Calculated properties

According to MACE-MPA-0 (machine-learned potential), L10 VIr has a V/N of 13.8 Å^3/atom. Experimentally, it has a volume of 13.79 Å³/atom (diffraction).

According to HSE, Sc4As2Se3 (space group C2/m) has a V/N of 23.2 Å^3/atom.

At the r2SCAN+rVV10+SOC level, C10H10Cl4N2Pt (space group C2/m) (at 1.5 GPa) shows a V/N of 10.7 Å^3/atom. Experimentally, C10H10Cl4N2Pt (C2/m) at ambient pressure has a volume of 11.74 Å³/atom (173 K, diffraction).

At the r²SCAN level, tetragonal Ga2GeTe4 (space group I-4m2, No. 119) shows a V/N of 27.4 Å^3/atom.

At the r2SCAN+rVV10 level, Sr2CoPt3Si4 (space group P-4m2) shows a V/N of 17.7 Å^3/atom.

According to r2SCAN+rVV10, tetragonal Sc3Pd2Ag (space group P4/mmm, No. 123) has a V/N of 18.4 Å^3/atom.

At the rev-vdW-DF2 level, bismuthinite (Bi2S3) (space group Pnma) (-1% uniaxial strain along [001]) shows a V/N of 24.9 Å^3/atom. When unstrained Bi2S3 (Pnma) is measured, the volume is 25.36 Å³/atom (diffraction).

At the PET-MAD-S 1.6 (machine-learned potential) level, rhombohedral Pt3AuSb8 (space group R-3, No. 148) shows a V/N of 23.6 Å^3/atom.

According to r2SCAN+rVV10, monoclinic C4H4O2 (space group P21, No. 4) has a V/N of 9.3 Å^3/atom. Experimentally, C4H4O2 (P21) has a volume of 10.86 Å³/atom (298 K, diffraction).

At the PET-OMat-S (machine-learned potential) level, PdAgZnTl (space group F-43m) shows a V/N of 18.1 Å^3/atom.

According to r²SCAN, Lu3As2Se (space group P-3m1) has a V/N of 22.8 Å^3/atom.

According to rVV10, triclinic C50H48N6O2 (space group P-1, No. 2) has a V/N of 9.4 Å^3/atom. As measured, it has a volume of 9.68 Å³/atom (100 K, diffraction).

According to TM, tetragonal VMn2Sn (space group P4/mmm, No. 123) (remark: doubtful) has a V/N of 14.1 Å^3/atom.

At the PET-MAD-S 1.6 (machine-learned potential) level, B19 TiPt (+1% biaxial strain in the (100) plane) shows a V/N of 15.6 Å^3/atom. In the lab, unstrained TiPt (Pm-3m) shows a volume of 16.26 Å³/atom (diffraction).

According to r2SCAN+rVV10, triclinic C4H16B5NO11 (space group P1, No. 1) (+1.5% biaxial strain in the (001) plane) (remark: doubtful: the cell isn't fully relaxed) has a V/N of 9.2 Å^3/atom. When unstrained C4H16B5NO11 (P1) is measured, the volume is 9.50 Å³/atom (120 K, diffraction).

According to HSE06+D3, C3BrN (space group P21/m) (at 8 GPa) has a V/N of 14.0 Å^3/atom.

At the GGA-PBEsol level, tetragonal Sr2PdH4 (space group I4/mmm, No. 139) shows a V/N of 14.3 Å^3/atom.

At the GGA-PBEsol level, rhombohedral Mg7SnO8 (space group R-3m, No. 166) shows a V/N of 10.0 Å^3/atom.

At the GGA-PBEsol level, HgZn2Te3 (space group Cm) (Cm order) shows a V/N of 29.8 Å^3/atom.

According to r2SCAN+rVV10, NaBiSn2O6 (space group P4/mmm) has a V/N of 13.0 Å^3/atom.

According to r2SCAN+rVV10, La5ZnPb3 (space group P63/mcm) (-1.6% biaxial strain in the (0001) plane) has a V/N of 31.3 Å^3/atom.

According to BLYP, tetragonal Ba2Al2P2O (space group I4/mmm, No. 139) has a V/N of 25.3 Å^3/atom.

At the PET-MAD-S 1.6+D3(BJ) (machine-learned potential) level, C3H5N3O4 (space group Cc) (at 1.5 GPa) shows a V/N of 8.5 Å^3/atom. In experiments on C3H5N3O4 (Cc) at ambient pressure, the volume is 9.47 Å³/atom (173 K, diffraction).

At the GGA-PBEsol level, cubic Ta7Ni (space group Im-3m, No. 229) (+0.75% biaxial strain in the (110) plane) shows a V/N of 16.9 Å^3/atom.